Computed values

Cd2HgS3 [P6_3mc, hexagonal]
functional: HSE06
calculated VBM–CBM gap: 1.44 eV

Ag3Ga [Pm-3m], -0.8% biaxial strain in the (111) plane
functional: WC+SOC
calculated VBM–CBM gap: 0.00 eV

Mg7Zn [P-6m2]
functional: HSE06
calculated VBM–CBM gap: 0.00 eV

MoRu3Co2 [P-6m2]
functional: PBEsol
calculated VBM–CBM gap: 0.00 eV

FeSi-type RuSi [P2_13, cubic]
functional: GLLB-SC
calculated VBM–CBM gap: 0.28 eV
experiment: band gap 0.26 eV (electrical transport)

IrSiGe [Pmn21]
functional: LDA
calculated VBM–CBM gap: 0.00 eV

TaNbMoRh [P4mm, tetragonal]
functional: HSEsol
calculated VBM–CBM gap: 0.00 eV

ordered Mg0.6Zn0.4Te [I-4m2, tetragonal], uniaxially strained by +0.75% along [001]
functional: HSE06
calculated VBM–CBM gap: 2.62 eV

GeSn4C [Cm], at 3 GPa
functional: r²SCAN
calculated VBM–CBM gap: 0.00 eV

ScRhGe [P-62m, hexagonal]
functional: PBEsol+DMFT
calculated VBM–CBM gap: 0.00 eV

Pb3GeO [Imma]
functional: HSEsol+SOC
calculated VBM–CBM gap: 0.00 eV

VFeSb [P63/mmc], +3% uniaxial strain along [1-100], other dimensions held
functional: MS-PBEl
calculated VBM–CBM gap: 0.00 eV

Y4Ga2N [I4/mmm, tetragonal]
functional: vdW-DF2
calculated VBM–CBM gap: 0.00 eV

BN [F-43m], +1% biaxial strain in the (111) plane
functional: PBEsol
calculated VBM–CBM gap: 4.23 eV
experiment: unstrained BN (cubic, F-43m): band gap 6.0 eV (uncertainty 0.5 eV, X-ray emission spectra)

BaAgZn2 [Fm-3m, cubic]
functional: HSE06
calculated VBM–CBM gap: 0.00 eV

K2PtSe2 [Immm], +2.25% shear strain between [100] and [010]
functional: HSE06
calculated VBM–CBM gap: 1.99 eV

Hf2TiTe6 [P-3m1, trigonal], biaxially strained by -1% in the (0001) plane
functional: HSE12s+SOC
calculated VBM–CBM gap: 0.00 eV

ordered PtS0.6SeTe0.4 [P3m1, trigonal], external pressure of 8 GPa
functional: optB88-vdW
calculated VBM–CBM gap: 0.00 eV

ZrRuIrIn [I-4m2, tetragonal]
functional: HSE06
calculated VBM–CBM gap: 0.00 eV

MgCd2BeSe4 [Pm, monoclinic]
functional: LDA
calculated VBM–CBM gap: 1.08 eV

CGeSi4 [P3m1, trigonal]
functional: HSE12s
calculated VBM–CBM gap: 0.00 eV

Ti2PdNi3Al2 [P-4m2, tetragonal]
functional: r²SCAN
calculated VBM–CBM gap: 0.00 eV

NaAuBaTeSe [P2, monoclinic], -2.4% [010] uniaxial strain, lateral dimensions fixed
functional: r²SCAN
calculated VBM–CBM gap: 2.27 eV

AgSbS2 [Pnma]
functional: DSH
calculated VBM–CBM gap: 2.13 eV
experiment: AgSbS2 (miargyrite, monoclinic, Cc): band gap 1.72 eV (powder, diffuse reflectance spectroscopy)